We ran r2SCAN meta-GGA on Mo$_{10}$Ta [C2/m] and found that its formation energy is -0.05 eV per atom.
When a film, in (10$\bar{1}$0) orientation, of Cu$_2$MgSc (thickness t ≈ 11 Å (ordered-cell indices)) is calculated with HISS+SOC, the density of states within about 0.2 eV of the Fermi level is 0.505 states/eV per atom.
We ran GAM on Pd$_3$Ti$_4$V [P4/mmm] and found that its density of states within about 0.2 eV of the Fermi level is 1.155 states/eV per atom.
When Ir$_2$NiO$_6$ [P4$_2$/mnm] is calculated with HSE06 hybrid DFT, the computed band gap is 0.00 eV.
We ran HSE06 hybrid DFT on an Ir$_{Rh}$ center (9-fold site) in RhSnZr [P$\bar{6}$2c] (on 1 of 12 sublattice sites) and found that its density of states within about 0.4 eV of the Fermi level is 0.269 states/eV per atom.
We ran PET-MAD-S 1.6 (machine-learned potential) on a neutral V$_{Ga}$ center (site 2 of 8) in Ga$_8$N$_3$P$_3$Sb$_2$ [Pm] (pure-element reservoirs, 32-atom supercell) and found that its formation energy is 2.29 eV.
When As$_2$Bi$_2$Hf$_3$Zr [P3m1] is calculated with PET-OMat-S (machine-learned potential), the volume is 23.0 Å³ per atom.
We ran DFT (PBEsol) on CoIr$_5$Nb$_2$ [I4/mmm] and found that its formation energy is -0.54 eV per atom.
We ran HSE06 hybrid DFT on Nb$_3$Se$_4$ (0001) [P6$_3$/m] (slab thickness = 8.6 Å) and found that its density of states within about 0.2 eV of the Fermi level is 0.403 states/eV per atom.
When CGe$_2$Si$_6$Sn$_3$ [C2] is calculated with rSCAN, the density of states within about 0.4 eV of the Fermi level is 0.064 states/eV per atom.
We ran r²SCAN-L on Zr5Pb3O [P63/mcm] and found that its density of states within about 0.4 eV of the Fermi level is 0.554 states/eV per atom.
When Ba$_6$N$_2$P [C2/m] is calculated with r2SCAN meta-GGA, the volume is 40.4 Å³ per atom.
We ran HSE06 hybrid DFT on YCu4Al2 [I4/mmm] (remark: doubtful: it includes the strain energy of another functional's geometry) and found that its formation energy is -0.37 eV per atom.
We ran HSE06 hybrid DFT on C substituting for P in PdWP2 [P63/mmc] (1 in 16) and found that its substitution energy is 2.28 eV.
When Ba2CN2Br2 [C2/m] is calculated with DFT-LDA, the computed widest gap near the Fermi level is 3.577 eV and the computed gap between filled and empty levels is 3.577 eV.
When a Ge$_{Al}$ center in AlRhY$_4$ [F$\bar{4}$3m] (on 1 of 4 sublattice sites) is calculated with MS0 (remark: doubtful: it includes the strain energy of another functional's geometry), the substitution energy is -0.37 eV.
We ran SOGGA on AlInPSb [R3m] and found that its computed gap between filled and empty levels is 0.000 eV.
We ran r²SCAN+D3(BJ) on a Ru$_{Ta}$ center (site 1 of 2) in 6R-tantalum diselenide (on 1 of 8 sublattice sites) and found that its substitution energy is 0.85 eV.
We ran HSE06 hybrid DFT on the (010) surface of PtPd5 [C2/m] (4.1 Å film) (remark: doubtful: it includes the strain energy of another functional's geometry) and found that its surface energy is 1.58 J/m².
When a neutral In$_{Ga}$ center (site 1 of 2) in Ba$_2$Ga$_3$In [Fmmm] (pure-element reservoirs, 24-atom supercell) is calculated with HSE06 hybrid DFT (remark: doubtful: it includes the strain energy of another functional's geometry), the formation energy is 0.13 eV.
When a neutral Sb$_{i}$ center in AlSb$_4$SnZr$_{10}$ [C2] (calculated in a cell of 32 atoms) is calculated with HSE12s, the density of states within about 0.4 eV of the Fermi level is 0.533 states/eV per atom.
We ran DFT (PBEsol) on AlFe$_3$Sc$_2$ [P6$_3$/mmc] and found that its density of states within about 0.4 eV of the Fermi level is 0.924 states/eV per atom, its spin polarisation near the Fermi level is -11.44 % and its largest spin moment on one atom is 1.410 μB.
When ScTeZr [P4/nmm] is calculated with DFT (PBEsol), the formation energy is -0.82 eV per atom.
We ran CAM-B3LYP on a Pb$_{Sr}$ center in strontium tungstate [C2/c] (on 1 of 4 sublattice sites) and found that its computed widest gap near the Fermi level is 8.331 eV and its computed gap between filled and empty levels is 8.331 eV.
When a P$_{Se}$ center (site 1 of 2) in C$_2$NSe$_3$Zr$_6$ [C2/m] (on 1 of 9 sublattice sites) is calculated with HSE06 hybrid DFT, the density of states within about 0.4 eV of the Fermi level is 0.312 states/eV per atom.
When CoGe$_2$Nb (101) [P4/nmm] (slab thickness = 13.5 Å) is calculated with DFT-LDA, the work function is 4.95 eV.
When L21 AlMn$_2$V is calculated with DFT (PBEsol) (remark: doubtful), the density of states within about 0.4 eV of the Fermi level is 0.691 states/eV per atom, the spin polarisation near the Fermi level is -74.86 % and the largest spin moment on one atom is 1.313 μB. Experiment gives AlMn2V (Fm-3m) an ordered moment of 1.5 μB (for Mn, give or take 0.3, by neutron diffraction).
When CdZn3S3Te [Cm] is calculated with PET-MAD-S 1.6+D3(BJ) (machine-learned potential), the bulk modulus is 61 GPa.
When N$_3$Sc$_2$Zr (11$\bar{2}$0) [P$\bar{3}$m1] (slab thickness = 9.5 Å) is calculated with HSE06 hybrid DFT, the computed band gap is 0.00 eV.
When a neutral Pb$_{i}$ center in Pb$_3$SeZr$_5$ [P6$_3$/mcm] (calculated in a cell of 36 atoms) is calculated with r2SCAN meta-GGA, the density of states within about 0.4 eV of the Fermi level is 0.467 states/eV per atom.
When Fe$_2$Ga$_2$S$_5$ [P6$_3$/mmc] is calculated with HSE06 hybrid DFT (remark: not the ground state; doubtful), the computed band gap is 1.61 eV.
We ran r2SCAN meta-GGA on a neutral Ge$_{Sn}$ center (site 1 of 3) in Au$_3$Ba$_2$GeSn$_4$ [P$\bar{4}$m2] (calculated in a cell of 30 atoms) and found that its mean outward shift of the defect site's first shell of neighbours is -0.114 Å and its largest shift of a host atom is 0.114 Å.